HISS predicts that the (010) facet of LaTaN₂O in No. 57 (film thickness 5.6 Å) has a computed minimum direct energy gap of 3.798 eV. As measured, bulk LaTaN2O (alloy, Imma) has a band gap of 2.0 eV (optical measurement). LDA predicts that Rb2SrSnTe4 in I-42m has a computed minimum direct energy gap of 1.140 eV. HSE predicts that Pb₃SeTe₂ in No. 129 has a computed minimum direct energy gap of 0.890 eV. EV93 predicts that the (100) surface of Ca3N2 in C2/m (12.1 Å film) has a computed minimum direct energy gap of 0.465 eV. In experiments on bulk Ca3N2 (α, anti-bixbyite, Ia-3), the band gap is 1.55 eV. TM predicts that the (001) facet of Ba₂SnTe₃ in No. 15 (film thickness 18.1 Å) has a computed minimum direct energy gap of 1.665 eV. LDA gives a thin film exposing the (100) face of CsAgBr₂ (about 10 Å thick, with gold in place of the outermost silver) a computed minimum direct energy gap of 2.474 eV. HSE gives the (100) facet of SrCl₄ in No. 2 (film thickness 5.1 Å) a computed minimum direct energy gap of 4.512 eV. HSE06+D3 predicts that an atomically thin sheet of Hf₃Zr₂S₄Se₆ in No. 8 (1L) has a computed minimum direct energy gap of 1.455 eV. HISS+SOC gives the (100) facet of Pb₂HgS₃ in No. 12 (film thickness 18.0 Å) a computed minimum direct energy gap of 1.488 eV. HSE gives the (100) facet of Pb₅Se₄Te in No. 71 (film thickness 8.7 Å) a computed minimum direct energy gap of 1.397 eV. r2SCAN+D3(BJ)-ATM predicts that Li₂BaSrSb₂ in No. 164 has a computed minimum direct energy gap of 1.327 eV. HSE predicts that NaCdPS4 in I-4 has a computed minimum direct energy gap of 4.428 eV. HSE predicts that the (001) facet of RhNbO₄ in No. 13 (film thickness 5.1 Å) has a computed minimum direct energy gap of 2.327 eV. GW (G0W0 from r2SCAN) predicts that the (100) surface of Ca2HfO4 in Pbam (8.5 Å film) has a computed minimum direct energy gap of 4.016 eV. r2SCAN+SOC predicts that FrLuS₂ in No. 166 has a computed minimum direct energy gap of 2.785 eV. HSE predicts that the (100) surface of InAl4Sb5 in I-4 (9.8 Å film) has a computed minimum direct energy gap of 0.886 eV.